Calculated properties

Q: What does r2SCAN give for the (0001) surface of lutetium technetium oxide Lu$_6$TcO$_{12}$ (R-3)?
A: The surface formation energy is 0.90 J/m2.

Q: What does r2SCAN give for half-Heusler AsCoZr?
A: The modulus of elasticity in shear is 90 GPa and the Young's modulus of elasticity is 228 GPa.

Task: estimate the r2SCAN result for the zirconium niobium boride ZrNbB$_4$ (P6/mmm).
Answer: net magnetic moment μ 0.00 μB per atom

Q: What does PBEsol, with the gap widened to HSE06's give for the thallium neodymium sulfide TlNdS$_2$ (R-3m) (carriers: electrons) (remark: 4f levels left out)?
A: The ε$_∞$ (scissor-corrected to the HSE06 gap) is 6.6 and the ε$_{static}$ (E$_g$ widened to the HSE06 value) is 26.8.

Task: estimate the PBEsol result for As$_2$HLa$_2$P$_3$Si$_2$ (P2$_1$).
Answer: volume 20.4 Å³/atom

Q: What does r2SCAN give for the lithium copper silicide Li$_3$Cu$_{12}$Si$_4$ (I-43d)?
A: The volume is 11.7 Å³/atom.

Q: What does r2SCAN give for the yttrium titanium boride YTi$_3$B$_8$ (P6/mmm)?
A: The net magnetic moment μ is 0.00 μB per atom.

Task: estimate the r2SCAN+rVV10 result for InGaAlSb3 (Imm2).
Answer: κ$_L$ along the highest-κ direction at 300 K (r2SCAN, BTE) 17.10 W/m·K

Task: estimate the anisotropic Eliashberg theory in r2SCAN result for Cl$_2$S$_4$Sc$_5$ (P-3m1) (spin-orbit: if heavy).
Answer: anisotropic Eliashberg Tc with the r2SCAN functional (incl. SOC correction, if any) 10.0 K

Q: What does r2SCAN give for the manganese aluminum silicide Mn$_4$AlSi$_3$ (R3)?
A: The B$_0$ is 166 GPa.

Q: What does r2SCAN+rVV10 give for half-Heusler TiNiGe (F-43m) (temperature: 300, grain: 20)?
A: The κ$_L$ along the highest-κ direction at 300 K (r2SCAN, BTE) is 26.83 W/m·K, the direction-averaged phonon thermal conductivity of the isotopically pure crystal at 300 K from the Boltzmann transport equation with r2SCAN is 30.93 W/m·K, the fractional four-phonon contribution to the inverse lifetime of heat-carrying phonons at 300 K from Boltzmann transport theory at the r2SCAN level is 3.6 %, the Λ$_{50}$ at 300 K (phonon BTE, r2SCAN) is 50.7 nm, the r2SCAN phonon thermal conductivity in the a direction at 300 K from Boltzmann transport theory is 26.83 W/m·K and the lattice contribution to the thermal conductivity along b at 300 K (Boltzmann transport, r2SCAN meta-GGA) is 26.83 W/m·K.

Task: estimate the r2SCAN result for Ir$_2$Sb$_4$SnTe(001) (Pnnm) (remark: may be polar).
Answer: surface formation energy 1.00 J/m2

Task: estimate the HSE06+D3 result for beryllium telluride (P6$_3$/mmc).
Answer: theoretical bandgap energy 0.00 eV
When BeTe (zincblende, F-43m) is measured, the band gap is 2.7 eV.

Q: What does r2SCAN's bands fitted to HSE06's (with spin-orbit coupling) give for S$_3$Sn$_{13}$Te$_{10}$ (R3) (temperature: 300, bands: hse06, carriers: holes, doping: 19)?
A: The bandgap of the input band structure (HSE06 with SOC) is 0.30 eV.

Task: estimate the r2SCAN+rVV10 result for SnSb2Te4 (P63mc).
Answer: density 6.33 g/cm3, energy relative to the most stable decomposition products 2 meV per atom and cohesive energy of the solid 2.90 eV/atom
Measurements on SnSb2Te4 (trigonal, R-3m) find a density of 6.493 g/cm³ (calculated from lattice parameters).

Task: estimate the the Bethe-Salpeter equation (on r2SCAN's bands, from G0W0's gap) result for O$_8$SrTe$_3$ (P4$_2$/m) (gap: G0W0).
Answer: theoretical energy of the lowest optically active exciton (with E$_g$ from G0W0) 4.16 eV

Task: estimate the r2SCAN result for the Mn-Ru-Al compound MnRuAl$_3$ (P3m1).
Answer: B$_0$ 118 GPa

Task: estimate the DD-RSH-CAM with spin-orbit coupling result for the lithium beryllium gallium selenide LiBe$_2$GaSe$_4$ (I-4).
Answer: theoretical smallest vertical gap relative to the band gap E$_g$, both from DD-RSH-CAM 0.00 eV

Task: estimate the r2SCAN result for O$_7$Sb$_2$Si$_2$ (Fdd2).
Answer: B$_0$ 26 GPa

Task: estimate the r2SCAN result for the Co-Ga compound CoGa$_4$ (R-3m).
Answer: electrical resistivity due to phonon scattering at 300 K along the least resistive direction 8.19 μΩ·cm

Q: What does r2SCAN+rVV10 give for the (331) surface of strontium silver antimonide Sr$_2$AgSb (Fm-3m)?
A: The surface formation energy is 0.69 J/m2.

Task: estimate the Boltzmann equation in r2SCAN+U result for Hg$_2$Ni$_3$O$_8$Sb (P4$_3$2$_1$2) (temperature: 300).
Answer: mean relative phonon linewidth at 300 K (r2SCAN+U) 2.5 % and r2SCAN+U coherence fraction κ$_C$/(κ$_P$ + κ$_C$) at 300 K 25 %

Task: estimate the HSE06 result for Al$_4$MgP$_6$Si (P2$_1$).
Answer: theoretical direct gap E$_g$^dir 2.41 eV

Task: estimate the r2SCAN+rVV10 result for BaN$_5$PSi$_2$ (P2$_1$2$_1$2$_1$).
Answer: modulus of elasticity in shear 99 GPa and Young's modulus of elasticity 252 GPa